Experiment gives GaTe0.5Se0.5 (alloy, monoclinic, C2/m) a band gap of 1.8 eV (nanostructure, photoluminescence). When ordered GaTe0.5Se0.5 in P4mm is calculated with OFR2, the calculated electronic band gap is 0.00 eV.
We ran DFT-HSE06 on TiWSi2 in Pmn21 and found that its calculated electronic band gap is 0.00 eV.
We ran M08-SO on MgMnC2O6 in R-3 (-1.5% biaxial strain parallel to (10-10)) and found that its calculated electronic band gap is 9.16 eV.
When Cu2AlBSe4 in I-4 (-1.5% uniaxial strain parallel to [001]) is calculated with DFT-HSE06, the calculated electronic band gap is 2.60 eV.
When Rb2LiAlF6 in Fm-3m is calculated with evGW0@PBEsol, the calculated electronic band gap is 11.97 eV.
We ran HISS on Ca4NPTe in Cmcm (constrained to the Ca4NAsTe lattice) and found that its calculated electronic band gap is 1.97 eV.
We ran rVV10+SOC on SrAsH in P21/m (+0.8% biaxial strain in the (010) plane) and found that its calculated electronic band gap is 0.40 eV.
We ran TPSSh on Rb2CaMgAs2 in P-4m2 (constrained to the K2CaMgAs2 lattice) and found that its calculated electronic band gap is 2.07 eV.
When Ca2PtP in Amm2 is calculated with DFT-r2SCAN, the calculated electronic band gap is 0.00 eV.
When Rb2MoF4Br2 in I4/mmm is calculated with DFT-r2SCAN, the calculated electronic band gap is 0.96 eV.
We ran DFT-HSE06 on CsYS2 in R-3m and found that its calculated electronic band gap is 3.11 eV.
We ran mBEEF on Hf2Mn in I4/mmm (constrained to the Ta2Mn lattice) and found that its calculated electronic band gap is 0.00 eV.
We ran B1WC on Ag2HgGeTe4 in I-4 and found that its calculated electronic band gap is 0.51 eV.
We ran DFT (LDA) on SrAgLiSi2 in I-4m2 and found that its calculated electronic band gap is 0.00 eV.
Measurements on unstrained ZnTiO3 (R-3) find a band gap of 3.1 eV. When ZnTiO3 (zinc metatitanate) in Cmc21 (+3% strain along [010], no Poisson relaxation) is calculated with DD-RSH-CAM, the calculated electronic band gap is 5.25 eV.
When unstrained BeO (P63mc) is measured, the band gap is 10.6 eV. We ran DD-r²SCANH on wurtzite beryllium monoxide (+2% uniaxial strain parallel to [11-20]) and found that its calculated electronic band gap is 11.31 eV.